Crystal, Symmetry, System, Method, Remark, Result, measured
Cu₆ZnBi, Pmm2, -, AM05, doubtful: it includes the strain energy of another functional's geometry, E_f 0.12 eV/atom, -
Sr₂InSbN₄, C2/m, (001) in-plane biaxial strain of -0.75%, DFT (PBE), -, lattice constant a 11.69 Å; unit cell dimension b 3.432 Å; cell parameter along the c axis 5.993 Å; density ρ 6.569 g/cm3; mean nearest-neighbor separation 2.341 Å; minimum first-shell coordination distance d_min of In 2.379 Å, -
Fe3N, P6322, "+2% biaxial strain in the (11-20) plane, other dimensions held", MACE-MPA-0 (machine-learned potential), -, strain energy 9.438 meV atom⁻¹; average in-plane stress (tensile positive) 7.104 GPa, -
hcp Al, -, starting from hexagonal close packing, DFT (PBEsol), -, compression modulus 79 GPa, Al (Fm-3m): bulk modulus 70 GPa (approximate)
VSnS₄, P3̄m1, lattice fixed to that of VSnSe₄, PBE+D3(BJ), -, DOS within ~0.4 eV of EF 0.506 states/eV per atom; spin polarisation in the vicinity of the Fermi level 84.93 %; maximum site-projected spin moment 1.300 μ_B, -
SnGeGaSb3Te8, Pm, -, PBE+D3(BJ), -, calculated bandgap energy 0.00 eV, -
Zn2CdGa2GeO8, Cm, -1.5% uniaxial strain along [010], DFT (PBE), -, electron effective mass 0.16 m_0, -
MnO2, Pa-3, spins ferromagnetic, DFT (PBEsol), -, E_f -1.58 eV/atom, "MnO2 (pyrolusite, β, P42/mnm): formation enthalpy -520.03 kJ/mol"
MgGeN₂, P3m1, -, DFT (PBEsol), doubtful: the gap is so narrow that the bands may be inverted, directionally averaged hole effective mass (harmonic mean) 0.344 m_0, -
Al2AsSb, P-4m2, -2% uniaxial strain along [110], GW (G₀W₀@PBE), -, calculated bandgap energy 1.16 eV, -
CuPt-ordered GaAlAs₂, R3m, -0.75% [0001] uniaxial strain, DFT-LDA, -, mean ε_trans 0.156 %, -
KScZr₂O₆, Pmm2, -, DFT (PBE), -, electron effective mass 0.83 m_0, -
GaAlBN₃, Cm, at 4 GPa, DFT-LDA, -, electron effective mass 0.61 m_0, -
Pb₂ZrTiO₆, Pmm2, -, r²SCAN0, -, calculated bandgap energy 4.44 eV, -
berlinite (AlPO₄), P3₁21, (0001) in-plane biaxial strain of -0.8%, PBE0@PBE, -, calculated bandgap energy 8.43 eV, unstrained AlPO4 (phase not stated): optical gap 8.1 eV
Al₄Te₂SeS, P3m1, -, r²SCAN+D3(BJ), -, E_f -0.61 eV/atom, -
Au, Fm-3m, -, TPSS, -, atomic volume 17.5 Å³ per atom, "volume 16.88 Å³/atom (293 K, diffraction)"
PbSnO₂, -, "2D slab, strained +3.2% along both in-plane axes", GLLB-SC, -, electron effective mass 0.58 m_0, -
Ru₂PtAgAl, I4mm, +4.5% [110] uniaxial strain, DFT (PBEsol), -, atomic volume 14.5 Å³ per atom, -
Ti₂AgCu, P4mm, -, PET-MAD-S 1.6 (machine-learned potential), -, E_f -0.08 eV/atom, -
zincblende VN, -, -, MS2, -, atomic volume 10.8 Å³ per atom, VN (Fm-3m): volume 8.79 Å³/atom (diffraction)
ZrTiN2, R-3m, +2% biaxial strain in the (0001) plane, DFT-LDA, -, atomic volume 10.6 Å³ per atom, -
AlN, Fm3̄m, (111) in-plane biaxial strain of -2%, r2SCAN meta-GGA, -, calculated bandgap energy 5.54 eV, "unstrained AlN (hexagonal): band gap 6.2 eV (300 K, direct)"
KAgO, F4̄3m, -, DFT (PBE), -, atomic volume 19.3 Å³ per atom, KAgO (I-4m2): volume 22.34 Å³/atom (diffraction)